Volume, by material and method

CsSnCl3 (P21/c): measured: 34.30 Å³/atom (diffraction) | calculated: DFT (PBE) 38.71 Å³/atom
V2(PO4)3 (P21/c): measured: 12.20 Å³/atom (diffraction) | calculated: r2SCAN+U 12.01 Å³/atom
SrCuP2O7 (P21/c): measured: 12.35 Å³/atom (293 K, diffraction) | calculated: r2SCAN+U 12.44 Å³/atom; DFT (r2SCAN) 12.43 Å³/atom
CoUO4 (Imma): measured: 12.23 Å³/atom (diffraction) | calculated: r2SCAN+U 12.34 Å³/atom
C4H6N4O (P21/c): measured: 8.48 Å³/atom (173 K, diffraction) | calculated: r2SCAN+rVV10 8.08 Å³/atom
AuBr3 (P21/c): measured: 30.66 Å³/atom (diffraction) | calculated: r2SCAN+rVV10 29.69 Å³/atom
Tl2PdCl4 (P4/mmm): measured: 31.39 Å³/atom (diffraction) | calculated: DFT (PBE) 32.33 Å³/atom; MACE-MPA-0 (machine-learned potential) 33.57 Å³/atom; DFT (r2SCAN) 30.93 Å³/atom
vaterite CaCO3 (C2 model): measured: 12.37 Å³/atom (diffraction) | calculated: r2SCAN0 12.34 Å³/atom; DFT (r2SCAN) 12.46 Å³/atom
Co2V2O7 (P21/c): measured: 11.71 Å³/atom (diffraction) | calculated: r2SCAN+U 11.71 Å³/atom; DFT (r2SCAN) 11.46 Å³/atom
12R-Rb2LiFeF6: measured: 14.37 Å³/atom (diffraction) | calculated: r2SCAN+U 14.25 Å³/atom
MgAgAs (F-43m): measured: 20.25 Å³/atom (diffraction) | calculated: DFT (PBEsol) 19.84 Å³/atom; DFT (PBE) 21.21 Å³/atom; DFT (LDA) 19.21 Å³/atom
Rb2PdH4 (P42/mnm): measured: 20.60 Å³/atom (diffraction) | calculated: hybrid DFT (HSE06) 21.48 Å³/atom; DFT (PBEsol) 20.42 Å³/atom; DFT (PBE) 21.85 Å³/atom
orthorhombic perovskite SrSnO3 (Pnma): measured: 13.13 Å³/atom (diffraction); 13.07 Å³/atom (diffraction) | calculated: DFT (PBE) 13.74 Å³/atom; hybrid DFT (HSE06) 13.19 Å³/atom; DFT (r2SCAN) 13.26 Å³/atom
C4H14MgN2O10P2 (P21): measured: 8.85 Å³/atom (293 K, diffraction) | calculated: r2SCAN+rVV10 8.52 Å³/atom
C9H7FeO4 (P-1): measured: 10.16 Å³/atom (150 K, diffraction) | calculated: r2SCAN+rVV10 9.71 Å³/atom
C6H6N2O4 (Pc): measured: 9.41 Å³/atom (298 K, diffraction) | calculated: r2SCAN+rVV10 8.82 Å³/atom